Computed values

Y3AlO6 (Cm) / MACE-MPA-0+D3(BJ) (machine-learned potential) / E$_{f}$ -3.5 eV/atom
SnGe$_{2}$O$_{6}$ (#5) / MACE-MPA-0 (machine-learned potential) (remark: without LO-TO splitting) / highest-frequency Γ mode without LO–TO splitting 803 cm-1
FeNiGe$_{2}$ (#26), (001) biaxial strain, ε = -2.25% / DFT (PBE) / electronic DOS in a window of about ±0.2 eV centered on the Fermi energy 0.730 states/eV per atom / spin polarization ratio near the Fermi energy -51.09 % / largest atomic spin magnetic moment 1.212 μ_B / E$_{strained}$ − E$_{unstrained}$ 6.839 meV/atom / avg. in-plane stress (+ = tension) -3.654 GPa
AgH$_{4}$AsO$_{4}$ (#10) / MACE-MPA-0+D3(BJ) (machine-learned potential) / lowest ω$_{opt}$(Γ) (< 0 if imaginary) -271.5 cm-1
Ag2PtF6 (P-3m1) / GW (G0W0@PBE) / theoretical band gap E$_{g}$ 3.9 eV
kesterite Cu$_{2}$ZnSnSe$_{4}$ (#82), (001) biaxial strain, ε = +1.5% / PW91 / atomic volume 24 A^3/atom; vs measured: unstrained Cu2ZnSnSe4 (I-42m): volume = 22.93 Å³/atom (diffraction)
ZrTaCoSi$_{2}$ (#119), (001) biaxial strain, ε = -1% / DFT (PBE) / magnetization M 0.3 μB/atom
Pb$_{2}$TiSnO$_{6}$ (#123) / SevenNet-l3i5+D3(BJ) (machine-learned potential) (remark: without LO-TO splitting) / highest-frequency Γ mode without LO–TO splitting 733 cm-1
NbAlC$_{2}$ (#123) / DFT (PBEsol) / E$_{f}$ -0.1 eV/atom
ZnGe$_{4}$S$_{5}$ (#139) / PET-OMat-S (machine-learned potential) (remark: without LO-TO splitting) / highest-frequency Γ mode without LO–TO splitting 289 cm-1
IrAl$_{3}$ (#166), -0.8% uniaxial deformation along [1$\bar{1}$00] / r2SCAN meta-GGA / unit-cell parameter a 2.862 Å / c-axis length 25.23 Å / crystal density 7.567 g/cm3 / mean nearest-neighbour distance 2.619 Å / min. Al–1NN distance 2.565 Å / distance from aluminum to the furthest atom in its first coordination sphere 2.883 Å
Ba$_{2}$PbSnO$_{6}$ (#123) / r2SCAN meta-GGA (remark: doubtful: it includes the strain energy of another functional's geometry) / E$_{f}$ -2.2 eV/atom
Ge$_{4}$SnC$_{3}$ (#156), (0001) biaxial strain, ε = +1% / DFT-LDA / electronic DOS in a window of about ±0.2 eV centered on the Fermi energy 0.151 states/eV per atom / E$_{strained}$ − E$_{unstrained}$ 2.611 meV/atom / avg. in-plane stress (+ = tension) 2.880 GPa
AlB2-type HfB2 (P6/mmm), +1.6% biaxial strain in the (0001) plane / DFT (PBEsol) / lowest ω$_{opt}$(Γ) (< 0 if imaginary) 443.9 cm-1
Cu$_{2}$InAlSe$_{4}$ (#164) / DFT (PBE) / lowest ω$_{opt}$(Γ) (< 0 if imaginary) 11.16 cm-1
Ni$_{2}$CuAl$_{3}$ (#99) / DFT (PBEsol) / unit-cell parameter a 3.022 Å / c-axis length 8.142 Å / crystal density 5.849 g/cm3 / mean nearest-neighbour distance 2.449 Å / min. Ni–1NN distance 2.389 Å / distance from nickel to the furthest atom in its first coordination sphere 3.022 Å
NaBiS2 (R-3m), +1.5% biaxial strain in the (0001) plane / revPBE / theoretical smallest valence-to-conduction band gap at the same k-point 1.617 eV; vs measured: NaBiS2 (alloy, Fm-3m): band gap = 1.4 eV (nanostructure, optical absorption)
Pb2ZrTiO6 (Pmm2), +2% uniaxial strain along [001] / PET-OMat-S (machine-learned potential) / atomic volume 14 A^3/atom
VSSe (#186), at the lattice parameters of MoSSe / r2SCAN meta-GGA / magnetization M 0.3 μB/atom
tetragonal Sr$_{2}$MgWO$_{6}$, (001) plane strained biaxially by -3.6%, remaining dimensions unchanged / DFT (PBE) / mean nearest-neighbour distance 2.052 Å / min. W–1NN distance 1.908 Å / distance from tungsten to the furthest atom in its first coordination sphere 1.942 Å
TiGe$_{3}$O$_{8}$ (#12), (010) biaxial strain, ε = -1% / r2SCAN+rVV10 / theoretical smallest valence-to-conduction band gap at the same k-point 2.381 eV
CoPt$_{4}$Pd$_{3}$Si$_{8}$ (#6), +1.2% uniaxial deformation along [100] / DFT-LDA / electronic DOS in a window of about ±0.4 eV centered on the Fermi energy 0.259 states/eV per atom
Cd$_{6}$S$_{3}$Se$_{2}$Te (#8) / DFT (PBEsol) / E$_{f}$ -0.5 eV/atom
TaVO$_{5}$ (#10) / HSE06 hybrid DFT / theoretical band gap E$_{g}$ 1.6 eV
ZrMnAuIn (#99) / DFT-LDA / magnetization M 0.6 μB/atom
Fe$_{6}$ZnSn (#10) / DFT (PBE) / electronic DOS in a window of about ±0.2 eV centered on the Fermi energy 0.701 states/eV per atom / spin polarization ratio near the Fermi energy -36.07 % / largest atomic spin magnetic moment 2.618 μ_B
Y$_{2}$InGaO$_{6}$ (#146), under 12 GPa / r2SCAN meta-GGA / ΔV/V -6.308 %
AgCl (#221) / GW (G0W0@PBE) / theoretical band gap E$_{g}$ 1.9 eV; vs measured: AgCl (Fm-3m): band gap = 3.25 eV
LiMgP (#62) / DFT (PBEsol) / atomic volume 18 A^3/atom
LaIrP (#109), (110) biaxial strain, ε = -0.75% / optB88-vdW / theoretical band gap E$_{g}$ 0.0 eV; vs measured: unstrained LaIrP (I41md): band gap = 0 eV (a metal, no gap)
Ti$_{8}$C$_{5}$ (#166), -1.5% uniaxial deformation along [0001] / RPBE / electronic DOS in a window of about ±0.4 eV centered on the Fermi energy 0.498 states/eV per atom
KLaTi2O6 (P4/mmm), started as Cm / DFT (PBEsol) / lowest ω$_{opt}$(Γ) (< 0 if imaginary) 40.60 cm-1 / mean clamped-ion dielectric constant 6.465 / polarization-averaged long-wavelength refractive index 2.543 / refractive index difference n$_{e}$ − n$_{o}$ 0.006